Simulation summary

With MACE-MPA-0 (machine-learned potential), we obtain for hexagonal VSi₂ (biaxial ε∥ = -1%, (112̄0) plane) a volume per atom of 12 Å³ per atom. In the lab, unstrained VSi2 (P6422) shows a volume of 12.82 Å³/atom (diffraction). With r2SCAN, we obtain for monoclinic Sr₃Ba₃As₂PBr₃ (Cm, no. 8) a computed band-gap energy of 1.6 eV. With LDA, we obtain for rhombohedral YRb₃I₆ (R3̄, no. 148) (remark: without LO-TO splitting) a top zone-centre optical mode of 171 cm-1. With HSE06, we obtain for orthorhombic ordered NaVBr₂.₅Cl₀.₅ (Amm2, no. 38) (remark: not the ground state) a ΔEf of -1.6 eV per atom. Calculations on rhombohedral InNi₃Ag₂ (R3̄m, no. 166) with PBEsol (remark: without LO-TO splitting) yield a top zone-centre optical mode of 335 cm-1. Calculations on trigonal Al₃PtTa₂ (P3m1, no. 156) with BLYP yield a volume per atom of 17 Å³ per atom. With HSE06, we obtain for orthorhombic GaIr₃ (Cmmm, no. 65) a volume per atom of 14 Å³ per atom. Calculations on rhombohedral SnSe (R3̄m, no. 166) (using the GeSe cell parameters) with r2SCAN+rVV10 yield a lowest optical phonon frequency at Γ (imaginary shown as negative) of 68.01 cm-1.